Within BEEF-vdW, KNaOsCl₆ (No. 149) is found to have a calculated maximum gap around the Fermi energy of 0.513 eV and a calculated energy of the lowest unoccupied state relative to the highest occupied state of 0.000 eV.
When unstrained La2O3 (hexagonal, P-3m1) is measured, the band gap is 5.8 eV. Within PBEsol, La2O3 (C2/m) (under -1% of biaxial strain in the (11-20) plane) is found to have a calculated maximum gap around the Fermi energy of 3.742 eV and a calculated energy of the lowest unoccupied state relative to the highest occupied state of 3.742 eV.
Experiment gives undoped SiSe2 (phase not stated) a band gap of 2.4 eV. Within GW (G0W0@r²SCAN), Re_{Si} in orthorhombic silicon diselenide (No. 72) (substituted fraction x = 1/16) is found to have a calculated maximum gap around the Fermi energy of 1.406 eV and a calculated energy of the lowest unoccupied state relative to the highest occupied state of 1.406 eV.
N_{O} in H₃OBr (No. 160) (substituted fraction x = 1/9) was studied in CAM-B3LYP (remark: doubtful), where its calculated maximum gap around the Fermi energy equals 4.393 eV.
Within LDA, Ga₂Al₁₀SiAs₅Sb₆ (No. 156) (dopant pair: middle) is found to have a calculated maximum gap around the Fermi energy of 0.356 eV and a calculated energy of the lowest unoccupied state relative to the highest occupied state of 0.000 eV.
Within r²SCAN+rVV10, neutral Mnᵢ in TlMnAsI₆ (No. 149) (27 atoms per supercell) is found to have a calculated maximum gap around the Fermi energy of 1.215 eV and a calculated energy of the lowest unoccupied state relative to the highest occupied state of 1.215 eV.
Experimentally, Mg0.5Zn0.5O (alloy) has a band gap of 4.5 eV (film, metastable solid solution). Within HSE06, neutral V_{Mg} in ordered Mg₀.₅Zn₀.₅O (No. 122) (biaxial ε∥ = +0.75% on (001), 32 atoms/cell) is found to have a calculated maximum gap around the Fermi energy of 1.826 eV, a calculated energy of the lowest unoccupied state relative to the highest occupied state of 1.208 eV, a net spin magnetisation per cell of 2 μB and a largest atomic spin magnetic moment of 0.417 μB.
Ga substituting for Zn in ZnSiO3 (R3m) (1 in 7) was studied in HSE06 (remark: doubtful: a hybrid seldom loses a moment, so this one has probably kept a false state from its start), where its calculated maximum gap around the Fermi energy equals 2.605 eV, its calculated energy of the lowest unoccupied state relative to the highest occupied state equals 0.000 eV, its net spin magnetisation per cell equals 0.000 μB and its largest atomic spin magnetic moment equals 0.000 μB.
Ga₃Al₄BN₈ (No. 8) was studied in r²SCANh, where its calculated maximum gap around the Fermi energy equals 4.206 eV and its calculated energy of the lowest unoccupied state relative to the highest occupied state equals 4.206 eV.
Within PBEsol, N substituting for O in Na3POS3 (Cmc21) (1 in 4) (remark: doubtful) is found to have a calculated maximum gap around the Fermi energy of 2.152 eV.
Within HSE06, neutral V_{S} (site 6 of 6) in Cd₄Zn₃S₆Se (No. 160) (42 atoms per supercell) is found to have a calculated maximum gap around the Fermi energy of 1.851 eV and a calculated energy of the lowest unoccupied state relative to the highest occupied state of 1.851 eV.
Zn₆SSe₅ (No. 25) was studied in r²SCAN+D3(BJ), where its calculated maximum gap around the Fermi energy equals 1.993 eV and its calculated energy of the lowest unoccupied state relative to the highest occupied state equals 1.993 eV.
When V2O5 (Pmmn) is measured, the band gap is 2.3 eV. Within TPSSh, α-V2O5 (Pmmn) is found to have a calculated maximum gap around the Fermi energy of 2.835 eV and a calculated energy of the lowest unoccupied state relative to the highest occupied state of 2.835 eV.
When undoped Cu2CdGeSe4 (tetragonal stannite, I-42m) is measured, the band gap is 1.2 eV (single crystal, 300 K, optical absorption). Within HSE06, Ga_{Cu} in stannite copper cadmium germanium selenide (No. 121) (substituted fraction x = 1/8) is found to have a calculated maximum gap around the Fermi energy of 0.428 eV and a calculated energy of the lowest unoccupied state relative to the highest occupied state of 0.000 eV.
Te_{Br} (site 2 of 2) in Tl₂InBiBr₆ (No. 146) (substituted fraction x = 1/18) was studied in HSE06, where its calculated maximum gap around the Fermi energy equals 0.970 eV and its calculated energy of the lowest unoccupied state relative to the highest occupied state equals 0.000 eV.
Ni_{Al} in monoclinic aluminium niobate (substituted fraction x = 1/6) was studied in r²SCANh (remark: doubtful), where its calculated maximum gap around the Fermi energy equals 2.127 eV.